## Sc2SeS (P63/mmc, no. 194), spin-orbit: if heavy
phonons alone in r2SCAN, at 300 K results
intrinsic (phonon-limited) resistivity ρe-ph at T = 300 K (r²SCAN plus SOC correction, if any): 42.93 micro-ohm cm
electron λ_mfp (300 K, r2SCAN, any SOC correction applied): 7.8 nm

## BeSiS3(101) surface (P-42m, no. 111)
r2SCAN results
surface energy γ: 0.26 J m⁻²

## WTc3(102) surface (P42/mmc, no. 131)
r2SCAN results
surface energy γ: 2.97 J m⁻²

## HfMnFe2Co4 (P4/mmm, no. 123)
r2SCAN results
ρ: 9.57 g/cm3
ΔE vs. competing phases: 16 meV per atom
energy of cohesion: 5.00 eV atom⁻¹
N(EF): 0.17 per eV per atom

## Zn3In (P63/mmc, no. 194)
r2SCAN+rVV10 results
heat of formation: 0.12 eV atom⁻¹

## NiAs-type MgTe (P63/mmc, no. 194)
derived from AMSET without the carriers' screening of phonons (r2SCAN's bands fitted to HSE06's, with spin-orbit coupling), and from the phonons' Boltzmann equation (r2SCAN+rVV10) results
ZT_max (p-type, T = 600 K, κph scaled from 300 K): 0.29

## CdMn5Al4As4Se6 (R3m, no. 160)
r2SCAN results
heat of formation: -0.78 eV atom⁻¹

## AlBO3 (C2/m, no. 12), temperature: 300
r2SCAN results
r2SCAN Boltzmann-transport lattice thermal conductivity κl along the best-conducting direction at 300 K: 57.03 W/m·K
isotropic average of the lattice thermal conductivity tensor at 300 K without isotopic disorder (phonon Boltzmann equation, r2SCAN meta-GGA): 45.65 W/m·K
Γ_4ph/Γ_total of heat-carrying phonons at 300 K (r2SCAN, BTE): 3.7 %
phonon mean free path at 50% cumulative lattice thermal conductivity at 300 K (BTE, r2SCAN): 67.6 nm
lattice thermal conductivity along the a axis at 300 K from the Boltzmann transport equation with r2SCAN: 24.18 W/m·K
b-axis lattice thermal conductivity at 300 K from the Boltzmann transport equation with r2SCAN: 57.03 W/m·K

## Sr3PbSe2S2 (P4/mmm, no. 123)
QSGW with the vertex results
quasiparticle band gap from QSGW including vertex corrections: 2.33 eV
Eg^dir (QSGW + vertex): 2.33 eV

## WAs2Te2 (P3m1)
r2SCAN+rVV10 results
heat of formation: -0.03 eV atom⁻¹

## Hg2TaNbH2S4 (P-6m2, no. 187)
r2SCAN+rVV10 results
magnetic moment: 0.00 μ_B/atom

## PtSi2 (Cmce, no. 64)
r2SCAN results
magnetic moment: 0.00 μ_B/atom

## Ni3P (I-4)
r2SCAN results
K0: 221 GPa
observed: bulk modulus 195 GPa (295 K, synchrotron XRD in a diamond anvil cell with neon)

## Nb5Si3 (I4/mcm, no. 140)
isotropic Eliashberg theory in r2SCAN results
superconducting transition temperature from isotropic Eliashberg theory: 1.4 K

## CaP3NOF18 (P3, no. 143)
r2SCAN+rVV10 results
cell volume per atom: 13.1 Å³ per atom

## Tm6IrPt6Au (R-3, no. 148)
r2SCAN results
remark: 4f moments left out
magnetic moment: 0.00 μ_B/atom

## Mn4Al3Si5 (C2, no. 5)
r2SCAN results
maximum atomic magnetic moment μ_max: 1.54 μB
spontaneous magnetization: 0.00 T
energy advantage of parallel spin alignment over the best alternative arrangement: -75.9 meV per magnetic atom

## NaPbMgInSe4 (Imma, no. 74)
HSE06 results
calculated minimum direct energy gap: 1.13 eV

## SrMgZnN2 (C2/m, no. 12)
r2SCAN results
calculated band gap Eg: 1.01 eV

## BaNbO2N (P4mm)
r2SCANh results
cell volume per atom: 14.6 Å³ per atom

## CsCuPTe2Se (P21/c)
HSE06 results
calculated minimum direct energy gap: 1.91 eV
calculated SOC-corrected band gap: 1.71 eV

## BaBe3O4 (P-62c), (10-11) surface
r2SCAN results
surface energy γ: 1.20 J m⁻²

## Cu2Mg2Hg3CdGa2Te10(10-1) surface (C2, no. 5)
r2SCAN results
surface energy γ: 0.27 J m⁻²

## Ca2Sn3O8 (C2/m, no. 12)
HSE06 results
κL along a at 300 K (HSE06, BTE): 3.83 W/m·K
b-axis lattice thermal conductivity at 300 K (HSE06, phonon BTE): 16.40 W/m·K
HSE06 lattice thermal conductivity κ_lat in the c direction at 300 K from the phonon Boltzmann equation: 6.09 W/m·K
phonon MFP at 50% of cumulative κL at 300 K from the HSE06 Boltzmann transport equation: 24.2 nm
mean phonon thermal conductivity κph at 300 K for isotopically pure material (Boltzmann transport, HSE06): 8.73 W/m·K
fractional four-phonon scattering rate Γ4/Γ_tot of heat-carrying phonons at 300 K from the HSE06 Boltzmann transport equation (BTE): 8.2 %